DFT results

Crystal; Space group; experimental value; Functional; Remark; Result
MgSiSeS2; Cmc21; -; QSGW; -; minimum direct band gap (QSGW) 4.48 eV
monoclinic Ta2Sc6C7; C2/m; -; DFT (r2SCAN); the magnetic order is undecided; magnetic moment per atom 0.06 μB per atom
trigonal Nb2Ca4O9; P-3c1; -; DFT (r2SCAN); -; "modulus of rigidity 53 GPa; modulus of elasticity 141 GPa"
trigonal OsSc2CsS2; P-3m1; -; DFT (r2SCAN); -; magnetic moment per atom 0.00 μB per atom
monoclinic Al2OsFeTa2; P21/m; -; DFT (r2SCAN); -; "crystal density 12.34 g/cm³; energy relative to competing phases 30 meV per atom; E_coh 6.39 eV/atom; DOS(EF) 0.54 per eV per atom"
Ca3AuN; Pm-3m; -; r²SCAN+rVV10; -; formation enthalpy -0.85 eV/atom
orthorhombic Ni4CuO5; Pnnm; -; r²SCAN+U; -; "modulus of rigidity 94 GPa; modulus of elasticity 243 GPa"
MoB2; P63/mmc; MoB2 (phase not stated): formation enthalpy = -23 kcal/mol (298 K); DFT (r2SCAN); -; formation enthalpy -0.35 eV/atom
orthorhombic copper germanate; -; volume = 11.98 Å³/atom (diffraction); r²SCAN+rVV10; -; cell volume per atom 11.7 Å^3/atom
rhombohedral Al3WSc2; R-3m; -; DFT (r2SCAN); the magnetic order is undecided; "maximum local magnetic moment 0.23 μ_B; net magnetization 0.00 T; absolute value of the spin polarization at EF 0.00 %; energy advantage of parallel spin alignment over the best alternative arrangement -3 meV per magnetic atom"
BSe; P-3m1; -; HSE06+D3; -; formation enthalpy -0.24 eV/atom
trigonal Al2Ga4O9; P-3c1; -; HSE06 with spin-orbit coupling where it matters, over all directions; -; conduction-band effective mass 0.32 mₑ